First-principles data

According to vdW-DF3-opt2, kesterite Cu2HgSnS4 has a V/N of 21.5 A^3/atom.
According to HSE06 hybrid DFT, SnGe6C in P3m1 has a V/N of 21.5 A^3/atom.
At the HSE06 hybrid DFT level, CsAlSe3 in Cc shows a V/N of 35.0 A^3/atom.
At the HSE06 hybrid DFT level, Fe5Ni in P4/mmm (remark: not the ground state) shows a V/N of 12.4 A^3/atom.
At the HSE06 hybrid DFT level, Lu2RuP in Amm2 shows a V/N of 19.6 A^3/atom.
According to DFT-LDA, Ag2PbSiS2Se2 in C2 has a V/N of 22.1 A^3/atom.
According to DFT (PBEsol), LaCo2SiGe in I4mm has a V/N of 16.0 A^3/atom.
At the r2SCAN meta-GGA level, Ni2Pd7 in Fmmm shows a V/N of 14.1 A^3/atom.
In the lab, unstrained MgMoN2 (P63/mmc) shows a volume of 9.68 Å³/atom (298 K, diffraction). At the rev-vdW-DF2 level, layered hexagonal MgMoN2 ((10-10) plane strained biaxially by +4.5%) shows a V/N of 10.4 A^3/atom.
According to r2SCAN meta-GGA, HfPdNi2Ge2 in P4mm has a V/N of 14.6 A^3/atom.
At the HISS level, CdGa4Bi4O in R3m shows a V/N of 28.3 A^3/atom.
At the r²SCAN+SOC level, W6MoRh in Cmmm shows a V/N of 15.6 A^3/atom.
At the optB88-vdW level, Be2CdZn2Se5 in R3m shows a V/N of 22.0 A^3/atom.
According to HSE06 hybrid DFT, Cd8S6SeTe in R3m (+2% uniaxial strain along [0001]) has a V/N of 27.2 A^3/atom.
According to rev-vdW-DF2, Sr2AgSn3 in Cm has a V/N of 29.9 A^3/atom.
According to DFT (PBEsol), CaFeS2O8 in C2/m has a V/N of 12.5 A^3/atom.